Calculated properties

Task: estimate the r2SCAN result for PdNiCo2 (No. 129).
Answer: ΔE_f 0.02 eV atom⁻¹

Task: estimate the PET-OMAD-S (machine-learned potential) result for AlIn2P2As (No. 139).
Answer: ΔE_f -0.09 eV atom⁻¹

Task: estimate the rev-vdW-DF2+SOC result for MnN2Se2 (No. 164).
Answer: electronic density of states near the Fermi level (within about 0.2 eV) 0.258 states/eV per atom, largest on-site spin moment 2.721 Bohr magnetons and largest absolute orbital contribution to an atom's magnetic moment 0.028 Bohr magnetons

Q: What does HSE06 give for ScLa2Te (No. 166)?
A: The electronic density of states near the Fermi level (within about 0.2 eV) is 0.658 states/eV per atom, the average band velocity magnitude at E_F is 3.357 10⁵ m/s, the G_VRH is 23.25 GPa, the modulus of elasticity (Hill average) is 58.33 GPa, the single-crystal elastic constant C11 is 72.75 GPa and the single-crystal elastic constant C12 is 15.93 GPa.

Q: What does r2SCAN+D3(BJ) give for C14H10N4O4 (No. 2) (under 1 GPa pressure)?
A: The calculated bandgap is 2.81 eV.

Q: What does rMS-RPBEl give for W2V (No. 11) (remark: doubtful)?
A: The refractive index n (λ = 589 nm) is 3.530.

Task: estimate the r2SCAN result for Mn2ZnAu3 (Cmmm).
Answer: calculated bandgap 0.00 eV

Experiment gives As2Se3 (phase not stated) an optical gap of 1.78 eV (single crystal, 298 K, photon energy where absorption coefficient is 100 cm-1).
Task: estimate the rMGGAC result for As2Se3 (No. 62).
Answer: calculated bandgap 1.33 eV

Task: estimate the MACE-MPA-0 (machine-learned potential) result for V3Se4 (No. 2) (+1.5% axial strain in the [100] direction).
Answer: energy difference ΔE with respect to the unstrained lattice 1.425 meV/atom and σ_uniaxial (tensile > 0) 1.595 GPa

Task: estimate the SevenNet-0+D3(BJ) (machine-learned potential) result for CdZn2O3 (No. 36) (remark: without LO-TO splitting).
Answer: highest Γ-point phonon frequency 517 cm⁻¹

Task: estimate the PET-OMat-S (machine-learned potential) result for Sn2Ag5Cu (No. 6) (-0.5% axial strain in the [001] direction).
Answer: energy difference ΔE with respect to the unstrained lattice 0.037 meV/atom and σ_uniaxial (tensile > 0) -0.154 GPa

Q: What does PET-MAD-S 1.6 (machine-learned potential) give for Hf2ZrSe3Te3 (P3m1) (remark: doubtful: it includes the strain energy of another functional's geometry)?
A: The ΔE_f is -1.28 eV atom⁻¹.

As measured, unstrained Pt3Nb (P21/m) has a volume of 15.35 Å³/atom (diffraction).
Task: estimate the MACE-MPA-0 (machine-learned potential) result for Pt3Nb (No. 221) (+0.75% axial strain in the [001] direction).
Answer: V/N 16.0 Å³/atom

Task: estimate the PBEsol result for Pb2KRbSb2 (No. 156).
Answer: lowest zone-centre optic mode frequency (negative when imaginary) 26.34 cm⁻¹

Experiment gives PtCo (P4/mmm) at ambient pressure a volume of 13.34 Å³/atom (diffraction).
Task: estimate the EAM (force field) result for PtCo (No. 51) (under 20 GPa pressure).
Answer: V/N 11.8 Å³/atom

Q: What does PBEsol give for Co3RuNbTa (No. 160) (remark: doubtful)?
A: The net magnetization is 0.04 μB/atom.